Simulation summary

crystal  symmetry  functional  orientation-averaged shear modulus G [GPa]  isotropic Young's modulus [GPa]  effective isotropic Poisson ratio  stiffness matrix element C11 [GPa]  stiffness matrix element C12 [GPa]  stiffness matrix element C13 [GPa]  lab value
antifluorite PbMg₂  -  PBE+D3  25.7  63.6  0.235  68.2  26.0  26.0  shear modulus 28.3 GPa, Young's modulus 68.2 GPa, Poisson's ratio 0.21, C11 71.7 GPa, C12 22.1 GPa
fluorite-type BaF₂  -  MS2  25.3  66.6  0.313  92.5  42.7  42.7  shear modulus 25.5 GPa (298 K, ultrasonic pulse superposition), Young's modulus 65.4 GPa (298 K, Hill average of single-crystal elastic constants), Poisson's ratio 0.31 (cubic, 293 K, polycrystal average from single-crystal data), C11 89.5 GPa (cubic, single crystal, 298 K, adiabatic), C12 41 GPa (293 K)
diaspore (AlO₂H)  Pnma  BLYP  103  244  0.188  271  90.2  52.8  shear modulus 117.2 GPa (by Brillouin spectroscopy, on a single crystal)
NaCl-type CaSe  -  r2SCAN+D3  37.7  91.9  0.217  125  18.9  18.9  -
cubic TiSrO₃  -  vdW-DF-cx  119  293  0.234  347  102  102  shear modulus 117 GPa (perovskite, isotropic aggregate value), Young's modulus 285 GPa, Poisson's ratio 0.24, C11 318.1 GPa (cubic, single crystal), C12 103 GPa (cubic perovskite)
SnNb₂C MAX phase  -  PBE0  102  259  0.267  298  110  138  Young's modulus 216 GPa
zircon-type TmPO₄  -  BEEF-vdW  67.5  174  0.293  258  25.8  93.7  Young's modulus 162 GPa (polycrystal, 98% dense), Poisson's ratio 0.303 (polycrystal, 98% dense)
wolframite TaInO₄  -  GGA-PBEsol  71.0  188  0.326  257  152  149  -
buetschliite (K₂CaC₂O₆)  -  rev-vdW-DF2  23.0  60.2  0.307  127  41.1  31.4  -
terbium iron garnet (Fe₅Tb₃O₁₂)  -  r2SCAN+rVV10  76.7  200  0.307  279  120  120  -
fluorite ThO₂  -  r2SCAN+rVV10  96.0  249  0.297  376  119  119  shear modulus 98.7 GPa (ceramic, extrapolated to zero porosity), Young's modulus 240 GPa (cubic), Poisson's ratio 0.28 (cubic), C11 367 GPa (cubic, single crystal, 298 K), C12 106 GPa (cubic, single crystal, 298 K)
CoF2  P42/mnm  B3LYP  34.4  93.1  0.353  118  99.4  82.5  shear modulus 37.71 GPa (rutile, 298 K, Hill average from single-crystal elastic constants, ultrasonic pulse), Poisson's ratio 0.347 (rutile, 298 K, Hill average from single-crystal elastic constants, ultrasonic pulse)
monoclinic NdPO₄  P2₁/c  GGA-PBE  53.8  139  0.291  237  69.4  74.5  shear modulus 61 GPa (monazite), Young's modulus 164 GPa (polycrystal)
delafossite CrCuO₂  -  BLYP  55.4  147  0.328  195  65.6  116  C11 242 GPa (experimental value quoted from Aktas et al.)
zircon VGdO₄  -  optB88-vdW  45.9  123  0.340  233  44.7  81.1  -
hexagonal CrH  P6₃/mmc  r2SCAN+D4  102  222  0.0853  217  7.9  37.8  -
triclinic NaSi₃BO₈  P-1  LAK  53.6  132  0.235  240  17.6  53.8  -
zhangpeishanite (BaClF)  -  rVV10  20.6  54.1  0.315  77.8  28.6  39.3  C11 71.9 GPa (sound velocities), C12 28.2 GPa (sound velocities), C13 31.9 GPa (sound velocities)
cubic EuF₂ (europium fluoride)  Fm-3m  revPBE+D3  28.1  73.2  0.305  107  40.3  40.3  shear modulus 30.79 GPa (fluorite, single crystal, 300 K, Hill average of single-crystal constants, ultrasonic pulse), Poisson's ratio 0.294 (fluorite, 300 K, Hill average, ultrasonic pulse), C11 121.6 GPa (fluorite, single crystal, 77 K, ultrasonic), C12 43.4 GPa (fluorite, single crystal, 300 K, ultrasonic)
aragonite-type SrCO₃  -  optB88-vdW  31.8  82.1  0.289  76.1  34.7  45.5  shear modulus 31 GPa (Brillouin scattering)
cubic CeSn₃ intermetallic  Pm-3m  optB88-vdW  30.2  77.1  0.277  85.2  43.8  43.8  Young's modulus 69 GPa (nanoindentation), C11 81 GPa
rocksalt EuSe  -  GGA-PBE  31.8  76.6  0.206  113  8.6  8.6  C11 116 GPa (cubic, 77 K), C12 12 GPa (cubic, 77 K)
layered perovskite RuSr₂O₄  I4/mmm  vdW-DF2  62.4  160  0.281  221  82.3  70.3  shear modulus 66.8 GPa (a Voigt average, at room temperature, from the elastic constants, on a single crystal), C11 232 GPa (single crystal, 300 K, resonant ultrasound spectroscopy), C12 106 GPa (single crystal, 300 K, resonant ultrasound spectroscopy), C13 85 GPa (tetragonal layered perovskite, single crystal, 4 K, resonant ultrasound spectroscopy)
β-brass (CuZn)  Pm-3m  vdW-DF3-opt2  31.9  88.1  0.381  130  120  120  shear modulus 36.9 GPa (298 K, Hill average of single-crystal elastic constants, ultrasonic), Poisson's ratio 0.356 (298 K, adiabatic, Hill average of single-crystal elastic constants, ultrasonic), C11 127.9 GPa (beta-brass, single crystal, 298 K, ultrasonic pulsing), C12 109.7 GPa (298 K, adiabatic); CuZn (bcc): Young's modulus 98.067 GPa (polycrystal)
alpha-quartz-type GaAsO4  P3121  r2SCANh  23.5  58.3  0.241  55.4  21.9  23.6  C11 59.32 GPa (single crystal, Brillouin spectroscopy), C12 21.1 GPa (single crystal, Brillouin spectroscopy)
hcp Sc  P6₃/mmc  optB88-vdW  32.9  82.8  0.257  104  38.7  30.4  shear modulus 29.1 GPa (CRC handbook value), Young's modulus 74.4 GPa (α, 300 K), Poisson's ratio 0.279 (α), C11 99.3 GPa (α, hcp, 300 K), C12 44.8 GPa (single crystal, 300 K), C13 29.4 GPa (single crystal)
SnTi₂C MAX phase  -  r2SCAN0  114  276  0.209  319  94.7  69.5  shear modulus 83.9 GPa, Young's modulus 207.4 GPa, Poisson's ratio 0.24
monoclinic CsH₂PO₄  P2₁/m  HSE  9.30  24.4  0.313  81.3  8.7  10.0  -
calcite (CaCO₃)  -  r²SCAN  33.4  88.4  0.323  160  66.0  60.7  shear modulus 30.7 GPa (calcite, isotropic mean value for mineral), Young's modulus 88.3 GPa (polycrystal, pressed powder compact, 8 um particles, extrapolated to zero porosity, beam bending), Poisson's ratio 0.32 (calcite, isotropic polycrystalline average), C11 144.5 GPa (calcite, single crystal, 298 K), C12 55.78 GPa (calcite, single crystal, 300 K), C13 51.2 GPa (calcite, single crystal)
cubic PtAs₂ (platinum arsenide)  Pa-3  HSEsol  110  271  0.238  372  73.3  73.3  -
ZrSiS  P4/nmm  rVV10  84.2  205  0.220  245  66.3  77.3  -
Be4B  P4/nmm  r2SCAN+D4  163  354  0.0856  391  -17.7  50.5  shear modulus 135 GPa (ceramic, contains BeO and BeB2 impurities and some porosity), Poisson's ratio 0.094 (ceramic, 1.5% voids)